Crystal	Space group	System	observed	Theory	Remark	Result
Au2O3	Fdd2, No. 43	-	a = 10.52, b = 12.827, c = 3.838 Å (diffraction, on the paper's own axes), density 11.33 g/cm³	DFT-r2SCAN	-	unit-cell parameter a 10.56 Å; b lattice parameter 12.89 Å; c 3.902 Å; crystal density 11.05 g/cc; mean nearest-neighbour distance 1.984 Å
ordered Sn1.5Ge1.5N4	Pm, No. 6	-0.75% biaxial strain in the (001) plane	-	DFT-PBEsol	-	unit-cell parameter a 8.094 Å; b lattice parameter 3.230 Å; c 8.347 Å; crystal density 5.844 g/cc; mean nearest-neighbour distance 1.908 Å; shortest Sn nearest-neighbour distance 1.981 Å
PtNi3Al4	R3, No. 146	-	-	DFT-PBEsol	-	unit-cell parameter a 6.584 Å; c 8.104 Å; crystal density 7.845 g/cc; mean nearest-neighbour distance 2.423 Å; shortest Pt nearest-neighbour distance 2.487 Å; maximum first-shell Pt–neighbour separation r_max 2.881 Å
ordered Ge0.25Si0.75	Pmm2, No. 25	at 3 GPa	-	DFT-PBEsol	-	unit-cell parameter a 3.850 Å; b lattice parameter 11.55 Å; c 5.428 Å; crystal density 3.237 g/cc; mean nearest-neighbour distance 2.342 Å; shortest Si nearest-neighbour distance 2.327 Å
Pb11Bi	Pmm2	-0.8% uniaxial strain along [001]	-	DFT-PBEsol	doubtful: the k-mesh, or the interpolation on it, may be too coarse	unit-cell parameter a 3.489 Å; b lattice parameter 17.11 Å; c 5.964 Å; mean nearest-neighbour distance 3.449 Å; shortest Bi nearest-neighbour distance 3.450 Å; maximum first-shell Bi–neighbour separation r_max 3.583 Å
pyrochlore Bi2Sn2O7	Fd-3m	at 1.5 GPa	-	DFT-PBEsol	-	unit-cell parameter a 10.60 Å; crystal density 8.564 g/cc; mean nearest-neighbour distance 2.130 Å; shortest O nearest-neighbour distance 2.068 Å; maximum first-shell O–neighbour separation r_max 2.295 Å; (V − V0)/V0 -0.869 %
Ti3FeCo8	P6_3mc, No. 186	-	-	DFT-PBE	-	unit-cell parameter a 4.698 Å; c 15.22 Å
NaBe3FeF9	P-6c2, No. 188	-	-	PBE+U	-	unit-cell parameter a 6.503 Å; c 9.654 Å
TbMn6Sn6	P6/mmm, No. 191	-	a = 5.533, c = 9.023 Å (HfFe6Ge6-type hexagonal, 300 K, powder XRD)	DFT-PBE	-	unit-cell parameter a 5.455 Å; c 8.989 Å
SrNi5In	Pnma, No. 62	-	-	DFT-PBE	-	unit-cell parameter a 8.269 Å; b lattice parameter 4.930 Å; c 10.44 Å
EuFe6Ga2Ge4	P6/mmm	-	-	PBE+U	-	unit-cell parameter a 5.078 Å; c 8.340 Å
γ-Si3N4	Fd-3m	-	a = 7.738 Å (γ, spinel), density 3.93 g/cm³ (cubic spinel, approximate, high-pressure phase metastable at ambient pressure)	DFT-PBE	-	unit-cell parameter a 7.788 Å; crystal density 3.946 g/cc; mean nearest-neighbour distance 1.816 Å
CsCrP2Se7	C2	at 1.5 GPa	-	DFT-PBE	-	unit-cell parameter a 9.129 Å; b lattice parameter 10.03 Å; c 6.886 Å; crystal density 4.256 g/cc; mean nearest-neighbour distance 2.365 Å; shortest P nearest-neighbour distance 2.196 Å
VNiF	R3m, No. 160	-2.25% biaxial strain in the (0001) plane	-	DFT-PBE	-	unit-cell parameter a 2.561 Å; c 17.75 Å; crystal density 6.354 g/cc; mean nearest-neighbour distance 2.202 Å; shortest Ni nearest-neighbour distance 2.465 Å; maximum first-shell Ni–neighbour separation r_max 2.561 Å
Li2IrO3	C2/m, No. 12	-	-	DFT-PBEsol	-	unit-cell parameter a 9.883 Å; b lattice parameter 5.973 Å; c 5.254 Å; crystal density 5.526 g/cc; mean nearest-neighbour distance 1.874 Å; angle β between the conventional lattice vectors a and c 100.0 degrees
TaWCo6	P-6m2	-1.2% biaxial strain in the (11-20) plane	-	DFT-PBEsol	-	unit-cell parameter a 5.032 Å; c 4.016 Å; crystal density 13.40 g/cc; mean nearest-neighbour distance 2.437 Å; shortest Ta nearest-neighbour distance 2.514 Å; maximum first-shell Ta–neighbour separation r_max 2.558 Å